First-principles data

When Ta$_{2}$TiCo$_{9}$ in P-3m1 (+3% biaxial strain in the (0001) plane) is calculated with EAM (force field), the softest optical mode frequency at q = 0 (negative if unstable) is 90.99 cm^-1. When Cs$_{4}$TlI$_{4}$Cl in I4 is calculated with PET-OMat-S (machine-learned potential), the c$_{44}$ is 1.93 GPa, the max. Γ phonon freq. (computed cell) is 100.8 cm^-1, the enthalpy of mixing ΔH$_{mix}$ from the I4 end members Cs$_{4}$TlCl$_{5}$ and Cs$_{4}$TlI$_{5}$ is 2.032 meV atom⁻¹, the Poisson's ratio (Voigt–Reuss–Hill average) is 0.305, the polycrystalline longitudinal sound velocity is 1.898 km/s and the transverse sound velocity v$_{t}$ of the polycrystalline aggregate is 1.005 km/s. When α-trisilicon tetranitride (+4.5% biaxial strain in the (11-20) plane, other dimensions held) is calculated with r²SCAN (remark: without LO-TO splitting), the highest-frequency Γ mode without LO–TO splitting is 951 cm^-1. When unstrained Si3N4 (P31c) is measured, the highest zone-centre phonon is 1034 cm⁻¹ (powder, Raman spectroscopy at room temperature). When In4S4TeSe in Imm2 is calculated with HSE, the calculated band gap is 2.46 eV. When ordered Sc$_{0.2}$In$_{0.6}$Al$_{0.2}$N in R3m is calculated with HSE, the calculated smallest valence-to-conduction band gap at the same k-point is 1.488 eV. When PbSn in Pmma is calculated with sX-LDA, the calculated band gap is 0.00 eV. When MgSnPAs in I2$_{1}$2$_{1}$2$_{1}$ is calculated with GGA-PBEsol, the calculated band gap is 0.86 eV. We ran rSCAN on HfNb$_{3}$C$_{4}$ in Pm-3m and found that its N(E) within ~0.2 eV of E$_{F}$ is 0.310 states/eV per atom. When TiW in P4/nmm is calculated with optB88-vdW, the volume per atom is 16.4 Å3/atom. When NaIrSe2 in P-3m1 is calculated with GGA-PBEsol (remark: doubtful), the average electronic part of the relative permittivity is 12.60 and the isotropically averaged refractive index n(λ → ∞) is 3.550. When Hf$_{2}$SnSe$_{5}$Te in Cm is calculated with r2SCAN+D3(BJ), the formation energy per atom is -1.08 eV/atom. When Cu3Si in Pmmm is calculated with HSE, the N(E) within ~0.2 eV of E$_{F}$ is 0.260 states/eV per atom and the average electron speed at the Fermi level is 9.207 10⁵ m/s.